First-principles data

1. cubic Co₃Mn (Pm3̄m), on the lattice of MnZn3: BLYP (remark: without LO-TO splitting) ω_max(Γ) 198 cm^-1
2. orthorhombic TaSrP₂Cl (Ima2): PET-OMAD-S (machine-learned potential) (remark: without LO-TO splitting) ω_max(Γ) 537 cm^-1
3. wurtzite HgTe (P63mc): PBEsol (remark: without LO-TO splitting) ω_max(Γ) 136 cm^-1 [experimental value: HgTe (zinc blende, F-43m): highest zone-centre phonon = 116 cm⁻¹ (film, 1.5 K, resonant Raman scattering)]
4. B2 ZnAu (Pm3̄m): RPBE (remark: without LO-TO splitting) ω_max(Γ) 121 cm^-1
5. monoclinic Hg₂CdTe₃ (C2): r²SCAN (remark: without LO-TO splitting) ω_max(Γ) 180 cm^-1
6. IrRhAl6 (P-6m2): PET-OMAD-S (machine-learned potential) (remark: without LO-TO splitting) ω_max(Γ) 414 cm^-1
7. cubic ordered BaZr₀.₅Ti₀.₅O₃ (Fm3̄m): LDA (remark: without LO-TO splitting) ω_max(Γ) 803 cm^-1
8. tetragonal ScP₂S₄Br (P4/mmm): PET-MAD-S 1.6 (machine-learned potential) (remark: without LO-TO splitting) ω_max(Γ) 332 cm^-1
9. hexagonal close-packed Ti, +1% biaxial strain in the (0001) plane, other dimensions held: PBEsol (remark: without LO-TO splitting) ω_max(Γ) 188 cm^-1
10. In2GaSb2P (Imm2): MACE-MPA-0 (machine-learned potential) (remark: without LO-TO splitting) ω_max(Γ) 293 cm^-1
11. alpha-PbO: PBE+D3(BJ) (remark: without LO-TO splitting) ω_max(Γ) 395 cm^-1
12. ZrO2 (P42/nmc), -1.5% biaxial strain in the (110) plane: PBE (remark: without LO-TO splitting) ω_max(Γ) 639 cm^-1 [experimental value: unstrained ZrO2 (tetragonal, P42/nmc): highest zone-centre phonon = 648 cm⁻¹ (powder, Raman spectroscopy)]
13. Ca4AsBiO (I4mm): MACE-MPA-0 (machine-learned potential) (remark: without LO-TO splitting) ω_max(Γ) 332 cm^-1
14. MgAgP (Pnma): revPBE+D3 (remark: without LO-TO splitting) ω_max(Γ) 329 cm^-1
15. rhombohedral GaIn₂Sc₃N₆ (R3): r²SCAN (remark: without LO-TO splitting) ω_max(Γ) 626 cm^-1
16. monoclinic VWNb₂O₈ (C2/m): MACE-MPA-0 (machine-learned potential) (remark: not the ground state; doubtful: it relaxed to a cell whose proportions differ from the given one's by over 8%; without LO-TO splitting) ω_max(Γ) 605 cm^-1
17. orthorhombic Al₃AsSb₂ (Imm2): r²SCAN (remark: without LO-TO splitting) ω_max(Γ) 346 cm^-1
18. monoclinic Pt₃IrSi₄ (Pm): PBE (remark: without LO-TO splitting) ω_max(Γ) 416 cm^-1
19. CuPt-ordered Al₀.₅Ga₀.₅As (R3m): PET-OMat-S (machine-learned potential) (remark: without LO-TO splitting) ω_max(Γ) 348 cm^-1
20. γ-CuCl, -1% uniaxial strain along [001]: RPBE (remark: without LO-TO splitting) ω_max(Γ) 106 cm^-1 [experimental value: unstrained CuCl (F-43m): highest zone-centre phonon = 166 cm⁻¹ (4.2 K, inelastic neutron scattering)]
21. hcp Li (P63/mmc), +2.4% biaxial strain in the (11-20) plane: SevenNet-l3i5 (machine-learned potential) (remark: without LO-TO splitting) ω_max(Γ) 248 cm^-1
22. willemite-II Si₃N₄ (I4̄3d): PW91 (remark: without LO-TO splitting) ω_max(Γ) 911 cm^-1 [experimental value: Si3N4 (P63/m): highest zone-centre phonon = 1047 cm⁻¹ (Raman)]
23. trigonal In₃PAs₂ (P3m1), +1% uniaxial strain along [0001]: GFN1-xTB (tight binding) (remark: without LO-TO splitting) ω_max(Γ) 328 cm^-1
24. rhombohedral ordered Ga₀.₅Al₀.₅P (R3m), +3.6% biaxial strain in the (0001) plane, other dimensions held: PBEsol (remark: without LO-TO splitting) ω_max(Γ) 404 cm^-1
25. monoclinic W₂MoTa (P2/m): SevenNet-0 (machine-learned potential) (remark: without LO-TO splitting) ω_max(Γ) 184 cm^-1
26. rhombohedral Al₂GaScO₆ (R3): MACE-MPA-0 (machine-learned potential) (remark: without LO-TO splitting) ω_max(Γ) 687 cm^-1
27. tetragonal ordered PbHf₀.₅Ti₀.₅O₃ (P4/mmm): SevenNet-l3i5 (machine-learned potential) (remark: without LO-TO splitting) ω_max(Γ) 722 cm^-1
28. rhombohedral PbBeSSe (R3m): PBEsol (remark: without LO-TO splitting) ω_max(Γ) 578 cm^-1
29. defect chalcopyrite ZnGa2Se4 (I-4): PBEsol (remark: without LO-TO splitting) ω_max(Γ) 254 cm^-1 [experimental value: highest zone-centre phonon = 259 cm⁻¹ (room-temperature Raman)]
30. InGaN2 (P3m1), +2% biaxial strain in the (0001) plane: GFN1-xTB (tight binding) (remark: without LO-TO splitting) ω_max(Γ) 456 cm^-1
31. anatase TiO₂ (I4₁/amd): PBEsol+D3(BJ) (remark: without LO-TO splitting) ω_max(Γ) 629 cm^-1 [experimental value: highest zone-centre phonon = 639 cm⁻¹ (anatase, powder, Raman)]
32. α-AlLiO₂, +1.5% biaxial strain in the (0001) plane, other dimensions held: PBEsol (remark: without LO-TO splitting) ω_max(Γ) 695 cm^-1